Computed values

Co2 Ge2 Sn1 in P-3m1
functional: BLYP
average volume per atom: 17.0 Å³/atom

ordered In0.4Al0.6Sb0.8As0.2 in R3m
functional: r²SCAN
remark: doubtful: the gap is so narrow that the bands may be inverted
directional harmonic mean hole mass ⟨1/m_h*⟩⁻¹: 0.138 m_0

Cu1 Ni1 Y1 Zn1 in R3m
functional: HISS
average volume per atom: 17.1 Å³/atom

Nb3 Se2 Te4 in P3m1, at 2 GPa
functional: rVV10
remark: without LO-TO splitting
maximum zone-center phonon frequency (no LO-TO splitting): 270 cm⁻¹

Ti3MoGe2 in P2/m
functional: DFT-LDA
near-Fermi-level density of states (DOS, window half-width ≈ 0.4 eV): 0.711 states/eV per atom

ordered CdS0.25Se0.25Te0.5 in R3m, +1% biaxial strain in the (0001) plane
functional: DFT-LDA
computed band-gap energy: 0.00 eV

SrCuF4 in I4/mcm
functional: GGA-PBEsol
maximum atom-resolved spin moment: 0.709 Bohr magnetons

ordered Pd3In1.5Ga0.5Hf in Cmmm
functional: r2SCAN+SOC
ΔE_f: -0.65 eV per atom

Cs3AgO in P63/mmc
functional: r²SCAN
average high-frequency dielectric constant: 4.747
long-wavelength refractive index n_∞ averaged over polarisation directions: 2.179

Ag9Li in P4/mmm
functional: GGA-PBEsol
remark: doubtful
near-Fermi-level density of states (DOS, window half-width ≈ 0.2 eV): 0.251 states/eV per atom

As7 B3 Ga4 in R3m
functional: r²SCAN
directional harmonic mean hole mass ⟨1/m_h*⟩⁻¹: 0.155 m_0

Al2 Ba1 Mo1 O9 Sr2 in P-3m1
functional: GGA-PBEsol
shear modulus (VRH average): 98.92 GPa
Hill Young's modulus E_H: 247.6 GPa
C11: 325.4 GPa
C12: 99.54 GPa
C13: 75.08 GPa
C33: 343.9 GPa

wurtzite CdO
functional: HSE
computed band-gap energy: 1.05 eV
measured: CdO (Fm-3m): optical gap = 2.5 eV (direct)

Co2 Ir1 Nb1 in P4/mmm, +1.6% biaxial strain in the (110) plane, other dimensions held
functional: HSE
near-Fermi-level density of states (DOS, window half-width ≈ 0.2 eV): 0.322 states/eV per atom
average Fermi velocity: 5.142 10⁵ m/s
strain energy: 13.44 meV per atom
mean biaxial stress (tension positive): 10.26 GPa

ordered Al0.5Ga1.5SSe2 in Cm
functional: GGA-PBEsol
average volume per atom: 27.1 Å³/atom

PbMg2SeTe2 in Cm
functional: HSE
computed band-gap energy: 2.01 eV

Pb1 Te3 Zn2 in Imm2
functional: GGA-PBEsol
average volume per atom: 33.0 Å³/atom

Cs1 Ga1 H1 Sb1 in P3m1
functional: M06
computed band-gap energy: 1.77 eV

SrAl2O4 in P21/m
functional: r2SCAN+rVV10
average volume per atom: 11.0 Å³/atom
measured: SrAl2O4 (P21): volume = 13.71 Å³/atom (diffraction)

SrCd5 in P6/mmm
functional: GGA-PBEsol
incompressibility: 42 GPa

ordered Mg0.5Zn0.5S0.25Te0.75 in Pmm2
functional: DFT-LDA
remark: doubtful: it includes the strain energy of another functional's geometry
ΔE_f: -0.70 eV per atom

anatase (TiO2), +4.5% shear strain between [001] and [100]
functional: HSE
computed band-gap energy: 3.61 eV
measured: unstrained TiO2 (anatase, I41/amd): band gap = 3.18 eV

As2 Mo1 in C2/m
functional: optPBE-vdW
average volume per atom: 17.6 Å³/atom
measured: As2 Mo1 (C2): volume = 16.77 Å³/atom (diffraction)

ordered Hf0.8Zr0.2SSe in P3m1
functional: r2SCAN+D3(BJ)
electron effective mass m*: 0.69 m_0

Al6 As1 Ga1 P6 in R3m
functional: revPBE0
computed smallest direct gap: 3.484 eV

Al2 Co1 Ni5 in I4/mmm
functional: optB88-vdW
remark: doubtful: it includes the strain energy of another functional's geometry
alloy formation enthalpy from the Pm-3m parent compounds Ni3Al and Co3Al: 13.70 meV per atom

Cd1 Mg1 S3 Zn1 in R3m, +1% uniaxial strain along [11-20]
functional: GGA-PBEsol
strain energy: 0.396 meV per atom
stress along the uniaxial loading direction (positive for tension): 0.572 GPa

C5 Si3 Ta2 in P3m1, -1.5% uniaxial strain along [0001]
functional: DFT-LDA
near-Fermi-level density of states (DOS, window half-width ≈ 0.2 eV): 0.292 states/eV per atom

Ba1 H1 N1 in I4mm
functional: HSE
computed smallest direct gap: 2.735 eV
directional harmonic mean hole mass ⟨1/m_h*⟩⁻¹: 0.760 m_0

As1 Cu1 Rh1 in F-43m
functional: vdW-DF3-opt1
wavenumber of the lowest-lying optical phonon at the Brillouin zone centre (negative if imaginary): 156.6 cm⁻¹

H6 Pd1 Sr1 in R-3m, -2.25% uniaxial strain along [0001], other dimensions held
functional: GGA-PBEsol
strain energy: 1.016 meV per atom
stress along the uniaxial loading direction (positive for tension): -1.492 GPa

Pt5 Sn1 in C2/m
functional: HSE
computed band-gap energy: 0.00 eV